Crystal; Space group; Case; Functional; Remark; Result; experimental value
SnSi3S4Se4; -; sheet; DFT-PBE; doubtful: the gap is so narrow that the bands may be inverted; hole effective mass m_h* harmonically averaged over directions 0.400 mₑ; -
InSb (indium monoantimonide); No. 44; (100) slab, 8.4 Å film; DFT-PBEsol; -; E_vac − E_F 4.5 eV; InSb (zincblende, F-43m): work function 4.8 eV (300 K)
β-gallium monoselenide; -; ultrathin sheet, 2 layers; HSE06+D3(BJ); -; EA 3.6 eV; GaSe (phase not stated): electron affinity 3.35 eV
InBP2; No. 160; Zn_{In} center, 14.3% Zn; DFT-PBE; -; N(E) within ~0.4 eV of E_F 0.121 states/eV per atom; -
GeSiN2O; No. 8; -; vdW-DF2; -; "computed widest band gap in the vicinity of the Fermi level 3.522 eV; computed energy gap between occupied and unoccupied states 3.522 eV"; -
AgSe; C2/c; (010) surface, 4.1 Å film; DFT-PBEsol; -; E_vac − E_F 5.3 eV; -
B3NP2; No. 44; (100) slab, 4.5 Å film; DFT-r2SCAN; -; "mean distance to the closest neighbouring atom 1.657 angstrom; vertical distance between the film's topmost and bottommost nuclei 3.461 angstrom; minimum atomic pair distance r_min 1.443 angstrom"; -
ScAlN2; P4/mmm; neutral Sc vacancy, 32-atom cell; DFT-HSE06; doubtful; "cell spin magnetic moment 0.250 μ_B; highest spin magnetic moment among all atomic sites 0.256 μ_B"; -
ordered Rb0.5K0.5Cl; No. 123; Sr_{K} center, 1 in 8; PBE+D3(BJ); doubtful: it includes the strain energy of another functional's geometry; energy of substitution 1.1 eV; -
ordered Ta0.5Nb0.5P; No. 7; -; PBE+rVV10L; doubtful: it includes the strain energy of another functional's geometry; E_f -1.0 eV atom⁻¹; -
chalcopyrite cadmium germanium diphosphide; -; -; vdW-DF-cx; -; cell volume per atom 23 Å³ per atom; volume 22.15 Å³/atom (diffraction)
tetragonal tin difluoride; -; (001) slab, 8.2 Å film; DFT-PBEsol; -; valence band maximum below the vacuum level 5.8 eV; -
zinc-blende ZnS; F-43m; -; DFT-PBEsol; -; highest Γ-point phonon frequency of the simulation cell 323.3 cm⁻¹; -
Hf2Zr2CN3; P-3m1; neutral Zr vacancy, 32-atom cell; DFT (LDA); -; N(E) within ~0.4 eV of E_F 0.257 states/eV per atom; -
Ga3AlO6; R3; -; PBE+rVV10L; doubtful: it includes the strain energy of another functional's geometry; E_f -2.2 eV atom⁻¹; -
RhSrBaO4; No. 107; -; r2SCAN+rVV10; doubtful; cell volume per atom 14 Å³ per atom; -